With GGA-PBEsol, we obtain for Tl2Te3 (Cc, No. 9) a formation energy of -0.12 eV/atom. As measured, Tl2Te3 (C2/c) has a formation enthalpy of -90.2 kJ/mol (at 298 K, by electromotive force measurements).
Calculations on NaYbP2S6 (P-1, No. 2) with MS2 yield a lattice constant a of 6.942 Å, a lattice constant b of 7.104 Å, a lattice constant c of 9.136 Å, a cell angle α of 87.08 degrees, a cell angle β of 88.29 degrees and a cell angle γ of 88.42 degrees.
With revPBE+D3, we obtain for orthorhombic Co2Si a magnetic moment of 0.15 μB/atom.
With PET-MAD (a learned potential that was trained on r²SCAN), at its own relaxed structure and not DFT's, we obtain for WOCl4 (I4, No. 79) a volume of 25.3 Å³/atom. In the lab, it shows a volume of 23.94 Å³/atom (diffraction).
Calculations on rock-salt KI with revPBE+D3 yield a bulk modulus of 12 GPa. In experiments on it, the bulk modulus is 11.9 GPa.
With HSE06, corrected for spin-orbit coupling, we obtain for monoclinic NaSbS2 a formation energy of -0.73 eV/atom.
With an optimally tuned hybrid with spin-orbit coupling, we obtain for cubic BaSnO3 (Pm-3m) (on the r2SCAN structure) a calculated band gap of 3.12 eV. As measured, it has a band gap of 2.99 eV (cubic perovskite, single crystal, 298 K, indirect, melt-grown, undoped, optical absorption).
With B3LYP, we obtain for RbY(TeO3)2 (Pnma) a lattice constant a of 14.226 Å, a lattice constant b of 6.075 Å and a lattice constant c of 9.188 Å. Experiment gives RbY(TeO3)2 (Pnma) a = 13.728, b = 6.041, c = 8.632 Å (298 K, diffraction, on the paper's own axes).
Calculations on LaB6 (Pm-3m, No. 221) with r²SCAN0 yield a formation energy of -0.64 eV/atom. In the lab, it shows a formation enthalpy of -400 kJ/mol, or -0.592 eV/atom (cubic hexaboride).
With r²SCAN, we obtain for MgBr2 (P-3m1, No. 164) a formation energy of -1.72 eV/atom. Experiment gives it a formation enthalpy of -524 kJ/mol (CdI2 type).
Calculations on Re2Al (I4/mmm, No. 139) with revTPSS yield a lattice constant a of 2.970 Å and a lattice constant c of 9.559 Å. Experimentally, it has a = 2.98, c = 9.58 Å (powder).
Calculations on rock-salt LiBr (Fm-3m) with r²SCAN yield a formation energy of -1.74 eV/atom. As measured, it has a formation enthalpy of -83.9 kcal/mol (NaCl type, 298 K).
Calculations on Ba3ThSe7 (Imm2, No. 44) with PBE0 yield a formation energy of -1.88 eV/atom.
Calculations on CsSmCdSe3 (Cmcm) with MS2 yield a volume of 32.4 Å³/atom. Measurements on CsSmCdSe3 (Cmcm) find a volume of 31.66 Å³/atom (153 K, diffraction).
With GGA-PBEsol, we obtain for Hg3Se2Br2 (C2/m) a lattice constant a of 17.350 Å, a lattice constant b of 9.355 Å, a lattice constant c of 9.956 Å and a cell angle β of 90.84 degrees. In experiments on Hg3Se2Br2 (C2/m), a = 17.529, b = 9.408, c = 9.775 Å (on the paper's own axes).
Calculations on Sn4As3 (R-3m, No. 166) with HSE06+D3 yield a formation energy of -0.11 eV/atom.